UDy3K3S8 (R-3m) was studied in r²SCAN+rVV10 (remark: 4f levels left out), where its theoretical band gap equals 0.91 eV.
BaSeO3 (Pnma) was studied in DFT-HSE06, where its theoretical band gap equals 5.45 eV.
V3SI7 (Cm) was studied in r²SCAN+U+rVV10, where its theoretical band gap equals 0.59 eV.
FeZnRb2Cs4O5 (Cm) was studied in DFT-HSE06, where its theoretical band gap equals 2.45 eV.
Y2CaS4 (Pnma) was studied in DFT-HSE06, where its theoretical band gap equals 2.46 eV.
Within DFT-HSE06, CoSbS3 (Pnma) is found to have a theoretical band gap of 1.05 eV.
stannite CuZn2GaSe4 (I-42m) was studied in DFT-HSE06, where its theoretical band gap equals 1.80 eV.
CaAs2F12 (P-4m2) was studied in GW (G0W0@r²SCAN), where its theoretical band gap equals 11.14 eV.
Cs3Sr2CaCl9 (P-3m1) was studied in r²SCAN+rVV10, where its theoretical band gap equals 5.84 eV.
Within DFT-HSE06, CrGaF4 (C2/c) is found to have a theoretical band gap of 2.65 eV.
Within DFT-HSE06, C3H9ClN2O2 (P21) is found to have a theoretical band gap of 6.64 eV.
Al2Y4P (C2/m) was studied in DFT-r2SCAN, where its theoretical band gap equals 0.00 eV.
Within r²SCAN+rVV10, CrSBr (Pmmn) is found to have a theoretical band gap of 0.90 eV. Experimentally, CrSBr (Pmmn) has an optical gap of 1.34 eV (295 K, exciton resonance from polarised reflectance).
TiLiBr4 (P2/m) was studied in DFT-HSE06, where its theoretical band gap equals 2.80 eV.
Within DFT-HSE06, Rb2NiPu3O12 (R-3m) is found to have a theoretical band gap of 2.17 eV.
β-AuSe (C2/m) was studied in DFT-HSE06, where its theoretical band gap equals 0.14 eV. Experiment gives it a band gap of 0.6 eV (α, bulk).
Within DFT-HSE06, NpNa2F6 (C2) is found to have a theoretical band gap of 4.07 eV.
NaKS (Pnma) was studied in DFT-HSE06, where its theoretical band gap equals 3.62 eV.
RbBeInBr4 (P21/m) was studied in r²SCAN+rVV10, where its theoretical band gap equals 3.80 eV.
Within r²SCAN+rVV10, ScTlGeI6 (P312) is found to have a theoretical band gap of 2.22 eV.
C9H6CrO3 (P21/m) was studied in DFT-HSE06, where its theoretical band gap equals 4.17 eV.
CrSeS (P-3m1) was studied in DFT-HSE06, where its theoretical band gap equals 0.58 eV.
SnFeK2Cl6 (P-1) was studied in DFT-HSE06, where its theoretical band gap equals 3.48 eV.
Within GW (G0W0@r²SCAN), BiTaO4 (Pnna) is found to have a theoretical band gap of 4.62 eV. Measurements on BiTaO4 (P-1) find a band gap of 3.06 eV (powder, UV-vis diffuse reflectance).